{"compound": "AlHf6N4", "space_group": "P63/mmc", "method": "r²SCAN", "cell volume per atom [A^3/atom]": 14.1}
{"compound": "A15 Nb3Si", "space_group": "Pm-3n", "method": "r²SCAN", "magnetic moment [μB/atom]": 0.00}
{"compound": "MoNaO2", "space_group": "R-3m, rhombohedral", "method": "r²SCAN+U", "cell volume per atom [A^3/atom]": 11.7}
{"compound": "langbeinite K2Ni2S3O12", "method": "r²SCAN+U", "cell volume per atom [A^3/atom]": 12.6, "lab value": "volume 12.55 Å³/atom (diffraction)"}